DFT results

At the r2SCAN with the coupling to phonons level, In3O (P-3m1) shows a Sommerfeld constant from r2SCAN with any spin-orbit coupling correction included of 4.51 mJ/(mol K²).
At the HSE06 hybrid DFT level, Cs2CdSnTe4 (Fddd) shows a theoretical Eg^dir of 1.65 eV and a theoretical band gap with SOC of 1.42 eV.
At the an optimally tuned hybrid with spin-orbit coupling level, TlCu3In6SiTe13 (P1) shows a theoretical Eg of 1.36 eV.
According to r2SCAN meta-GGA, BPt3Sc (Cmm2) has a theoretical Eg of 0.00 eV.
According to r2SCAN meta-GGA, O2SSc2 (P63/mmc) has a modulus of elasticity in shear of 75 GPa and a Young modulus of 193 GPa.
According to r2SCAN meta-GGA, the GeOSc(100) surface (P4/nmm) has a surface energy per unit area of 1.06 J/m2.
According to r2SCAN meta-GGA, CN8V9 (P-6m2) has a bulk modulus of 350 GPa.
At the r2SCAN+U level, O9SrV4 (P4/n) shows a volume per atom of 13.3 Å³/atom. In experiments on it, the volume is 13.19 Å³/atom (diffraction).
According to r2SCANh, Ge2Lu2O7 (Fdd2) has a theoretical Eg of 5.27 eV.
At the HSE06+D3 level, BrINa4Pb2Sb2 (R3m) shows a volume per atom of 29.4 Å³/atom.
According to r2SCAN meta-GGA, GdFeNi2 (P63/mmc) has a maximum local moment m_max of 7.28 Bohr magnetons, a μ0M of 0.77 T, an unsigned degree of spin polarisation at EF of 33 % and an energetic preference for ferromagnetism over the lowest-lying alternative ordering of -45 meV per magnetic atom.
At the r2SCAN meta-GGA level, AuSTl (Cmce) shows an E_form of -0.30 eV per atom.
According to r2SCAN+U, Reuss's bound at 300 K, Mg15CoO16 (R-3m) has a bulk modulus at 300 K (Reuss average, r2SCAN+U) of 159.2 GPa.
At the r2SCAN meta-GGA level, Mg3Sb2 (I-42d) (temperature: 300) shows a c-axis lattice thermal conductivity at 300 K from the Boltzmann transport equation with r2SCAN of 3.80 W m⁻¹ K⁻¹. As measured, Mg3Sb2 (P-3m1) has a thermal conductivity of 2.08 W/(m K) (295 K).
According to r2SCAN meta-GGA, Cd3MgSe4 (P-43m) has a volume per atom of 28.2 Å³/atom.
According to r2SCAN meta-GGA, V3P2S (P63/mmc) has a modulus of elasticity in shear of 106 GPa and a Young modulus of 238 GPa.
At the r2SCAN meta-GGA level, ZrMoGe (Cmce) shows a bulk modulus of 165 GPa.
According to r2SCAN meta-GGA, CuO3Ti (P-1) has a volume per atom of 10.5 Å³/atom.
According to r2SCAN meta-GGA, Mg2N5Ti3 (R-3m) has a magnetic moment per atom of 0.00 μB/atom.
At the r2SCAN meta-GGA level, H4Li2Pd (Cmce) shows a volume per atom of 8.7 Å³/atom.
At the DFT (PBEsol) level, MoN11Sc10 (C2/m) shows a volume per atom of 10.9 Å³/atom.
At the HSE06 hybrid DFT level, PPtTa4 (P4/mcc) shows a theoretical Eg of 0.00 eV.
At the r2SCAN+rVV10 level, Zn2Sn2Sb3As (C2) shows a volumetric mass density of 5.70 g/cm³, a signed distance to the hull of all other phases (positive above) of 11 meV per atom and a cohesive energy of the solid of 2.83 eV per atom.
According to HSE06 hybrid DFT, AsCa2Lu2NaS2Se2 (C2/m) (carriers: holes) has a smallest eigenvalue of the HSE06 hole effective mass tensor of 0.24 m0, a largest principal hole effective mass (HSE06) of 1.92 m0, an assured hole density-of-states effective mass (HSE06) of 0.74 m0, a hole Fermi surface complexity factor (HSE06) of 1.6, an assured hole Fermi surface complexity factor (HSE06) of 1.6 and a smallest HSE06 direct gap between the top two valence bands near the band edge of 0.61 eV.
At the r2SCAN+rVV10 level, HgS4Tl2 (I-4) shows a volume per atom of 26.2 Å³/atom.
According to r2SCAN meta-GGA, Fe3Gd2Ni7 (P2/m) has a volumetric mass density of 8.85 g/cm³, a signed distance to the hull of all other phases (positive above) of 12 meV per atom, a cohesive energy of the solid of 4.78 eV per atom and a density of states at the Fermi level of 0.53 per eV per atom.
According to PBE0, HfLu6O11 (Cmc21) has a magnetic moment per atom of 0.00 μB/atom.
According to Boltzmann equation in the hybrid HSE06, CsCuO (I4/mmm) (temperature: 300) has an orientationally averaged κph at T = 300 K from the BTE with HSE06 force constants of 0.84 W m⁻¹ K⁻¹, a HSE06 Boltzmann-transport lattice thermal conductivity κl along the poorest-conducting direction at 300 K of 0.83 W m⁻¹ K⁻¹, a ratio of largest to smallest principal lattice thermal conductivity at 300 K from the phonon Boltzmann equation at the HSE06 level of 1.06, a mode-averaged relative phonon linewidth ⟨Γ/ω⟩ (HSE06 + BTE, 300 K) of 4.60 % and a κC/(κP + κC) at 300 K (phonon BTE, HSE06) of 18.00 %.
At the optB86b-vdW level, BiInS2 (P21/m) shows a volume per atom of 26.2 Å³/atom.
According to HSE06+D3, As2Ge2Se4Te (P-3m1) has a theoretical Eg^dir of 0.53 eV and a volumetric mass density of 6.15 g/cm³.
According to r2SCAN, from the optical spectrum, N6Si2Ti3 (P-3m1) has an intraband plasma energy ħω_p of 3.01 eV.
According to r2SCAN meta-GGA, the (10-10) surface of Sc2SeS (P63/mmc) has a surface energy per unit area of 0.89 J/m2.